At the LAK level, a nanosheet of zirconium titanium tin sulfide (ZrTiSn<sub>2</sub>S<sub>8</sub>) shows a calculated band gap of 1.39 eV. At the r2SCAN level, ScLaBr<sub>4</sub>Cl<sub>2</sub> [Pm, No. 6] shows a calculated band gap of 2.77 eV. At the PBE+D3(BJ) level, ordered HfS<sub>1.2</sub>Se<sub>0.8</sub> [Cm, No. 8] (-2% biaxial strain parallel to (001)) shows a calculated band gap of 0.26 eV. In experiments on unstrained HfS1.2Se0.8 (alloy, CdI2-type layered hexagonal, P-3m1), the band gap is 1.66 eV (300 K, optical absorption). According to HSE06@PBE, cubic barium zirconate [Pm-3m, No. 221] has a calculated band gap of 5.11 eV. When it is measured, the band gap is 4.74 eV (cubic perovskite, UV-visible transmittance). At the SCAN level, intermetallic Pd<sub>9</sub>In<sub>2</sub>Sn [P-3m1, No. 164] (at the lattice parameters of Ag<sub>9</sub>In<sub>2</sub>Sn) shows a calculated band gap of 0.00 eV. According to B3LYP, silicon-I has a calculated band gap of 1.88 eV. Measurements on it find a band gap of 1.1 eV (crystalline). According to HSE06@PBE, wurtzite gallium nitride [P6<sub>3</sub>mc, No. 186] (ε_[1-100] = -1%, uniaxial) has a calculated band gap of 2.92 eV. In experiments on unstrained GaN (wurtzite, P63mc), the band gap is 3.5 eV. At the PBE0@PBE level, A-type yttria [P-3m1, No. 164] shows a calculated band gap of 6.66 eV. When Y2O3 (Ia-3) is measured, the band gap is 5.6 eV (approximate).